First-principles data

* manganese cobalt sulfide (Mn3Co3S8) (R-3m), ε_biax = +2.4% in the (0001) plane: MACE-MPA-0 (machine-learned potential) mean atomic volume 15.8 A^3/atom
* sodium antimonide (NaSb) (P21/c): PBEsol mean atomic volume 29.0 A^3/atom [experiment: volume = 29.80 Å³/atom (diffraction)]
* Zr2Ti3N5 (R-3m), at 1.5 GPa: PET-OMat-S (machine-learned potential) mean atomic volume 10.6 A^3/atom
* chromium iron oxide (CrFeO3) (R3c): PET-OMat-S (machine-learned potential) mean atomic volume 10.4 A^3/atom
* barium bismuth tantalum oxide (Ba2BiTaO6) (P4/mmm): r2SCAN mean atomic volume 15.9 A^3/atom
* SnSiO4 (Pmn21), -0.5% biaxial strain in the (001) plane: vdW-DF-C09 mean atomic volume 10.1 A^3/atom
* magnesium zinc tin oxide (MgZnSn2O6) (R3), at 4 gigapascals: PBEsol mean atomic volume 11.1 A^3/atom
* monoclinic NaOH, -1% axial strain in the [100] direction: PBE+D3(BJ) mean atomic volume 10.1 A^3/atom [experiment: unstrained NaOH (P21/m): volume = 10.98 Å³/atom (diffraction)]
* intermetallic PtBi2 (I4/mmm): PBE+D3(BJ) mean atomic volume 24.2 A^3/atom [experiment: PtBi2 (Pa-3): volume = 25.08 Å³/atom (diffraction)]
* chalcopyrite ZnGeAs2: PBEsol mean atomic volume 22.4 A^3/atom [experiment: volume = 22.40 Å³/atom (diffraction)]
* titanium rhenium silicide (TiReSi) (P-62m), +1% axial strain in the [0001] direction: optB88-vdW mean atomic volume 14.6 A^3/atom
* rock-salt YSe (Fm-3m), -2.4% biaxial strain in the (001) plane: MACE-MPA-0 (machine-learned potential) mean atomic volume 23.1 A^3/atom [experiment: unstrained YSe (Fm-3m): volume = 23.19 Å³/atom (diffraction)]